Compound  Symmetry  Case  Functional  Remark  Result  experiment
orthorhombic BaSr3Bi2O  Immm  -  MACE-MPA-0 (machine-learned potential)  -  shear modulus (Hill average) 21.51 GPa; Young's modulus (Hill average) 54.13 GPa; highest zone-centre vibration of the computed cell 227.2 cm⁻¹; Poisson's ratio (Hill average) 0.258; longitudinal speed of sound in a polycrystal 3.369 km/s; transverse speed of sound in a polycrystal 1.923 km/s  -
monoclinic CoWMo6  C2/m  -  EAM (force field)  not the ground state  elastic Debye temperature 426.1 K  -
tetragonal TiCu3Ga4  P4/mmm  -  SevenNet-l3i5 (machine-learned potential)  -  energy of formation -0.2 eV per atom  -
Y3Sc2Ga2N7  I4/mmm  -  HSE12s  -  theoretical band gap 1.3 eV  -
tetragonal NbCo2Ga  I4/mmm  -  DFT-LDA  -  net moment 0.5 μB per atom  NbCo2Ga (Fm-3m): saturation moment per atom = 0.3475 μB
rhombohedral KLaS2  R-3m  under uniaxial strain of -3% in the [1-100] direction  DFT (r2SCAN)  -  theoretical band gap 2.9 eV  KLaS2 (R-3m): band gap = 3.82 eV (doped, band edge in photoluminescence excitation)
AgCd2AlSe4  I-42m  -  optB88-vdW  doubtful  hole mass (harmonic mean over directions) 0.303 m_e  -
Cs2KRbPt2C4  Cm  -1% biaxial strain in the (010) plane  DFT (r2SCAN)  without LO-TO splitting  top optical phonon 1873 cm⁻¹  -